Simulation summary

| crystal | symmetry | case | functional | remark | result | experiment |
|---|---|---|---|---|---|---|
| lithium orthotantalate (Li₃TaO₄) | #121 | - | GAM | without LO-TO splitting | highest zone-center phonon frequency 808 cm⁻¹ | - |
| AlAs₂Ga₂N | #119 | - | hybrid DFT (HSE06) | - | mean electron effective mass 0.11 electron masses | - |
| chalcopyrite cadmium germanium phosphide | #122 | +1% biaxial strain in the (001) plane | PET-OMat-S (machine-learned potential) | - | volume 23.3 Å³ per atom | unstrained CdGeP2 (I-42d): volume 22.15 Å³/atom (diffraction) |
| SiGe9 | Cm | - | hybrid DFT (HSE06) | - | volume 22.6 Å³ per atom | - |
| Ba₂Mg₂S₃Se | #25 | -1% uniaxial strain along [001] | DFT (r2SCAN) | - | lowest optical phonon at the zone centre (negative if imaginary) 49.83 cm⁻¹; mean electronic relative permittivity 4.726; long-wavelength refractive index (mean over directions) 2.174 | - |
| GaIn₃SSeTe₂ | #8 | +2.25% shear strain between [001] and [010] | HSE06+D3(BJ) | - | lowest optical phonon at the zone centre (negative if imaginary) 39.99 cm⁻¹ | - |
| CdMgS₃Sn | #156 | - | DFT-PBEsol | doubtful | static dielectric constant 46.1 | - |
| CaO₄Sr | #13 | - | MS2 | - | computed band gap 3.77 eV | - |
| AuOSc | #129 | - | DFT-PBEsol | - | lowest optical phonon at the zone centre (negative if imaginary) 54.26 cm⁻¹ | - |
| IrNiTa | #44 | - | SevenNet-0 (machine-learned potential) | doubtful: it relaxed to a cell whose proportions differ from the given one's by over 8% | bulk modulus 210 GPa | - |
| yttrium fluoroselenide (YSeF) | #186 | - | PBEsol+D3(BJ) | - | lowest optical phonon at the zone centre (negative if imaginary) 43.93 cm⁻¹; mean electronic relative permittivity 5.353; long-wavelength refractive index (mean over directions) 2.314; birefringence (extraordinary less ordinary index) 0.078 | - |
| BaNi | P63/mmc | - | optB86b-vdW | doubtful: it includes the strain energy of another functional's geometry | formation energy -0.04 eV per atom | - |